Simulation summary

crystal, space group, functional, result, measured
BiF6Hg, Fm-3m, r²SCAN, magnetic moment 0.00 μB/atom, -
MgCd2Tl, I4/mmm, r²SCAN, volume 23.1 Å³/atom, -
Fe2B, Fddd, PBE, volume 9.0 Å³/atom, Fe2B (I4/mcm): volume = 9.24 Å³/atom (diffraction)
LiPt2Sn, Fm-3m, r²SCAN, volume 15.6 Å³/atom, -
Sb5TiU3, P6_3/mcm, PBEsol, magnetic moment 0.86 μB/atom, -
F3TlV, P6_3mc, r²SCAN+U, formation energy -2.52 eV/atom, -
CuFe2InTe4, I-42m, r²SCAN, density 5.70 g/cm³; energy above competing phases 82 meV/atom; cohesive energy 3.26 eV/atom, -
Fe3TiO6, Cm, r²SCAN+U, density 4.86 g/cm³; energy above competing phases 60 meV/atom, -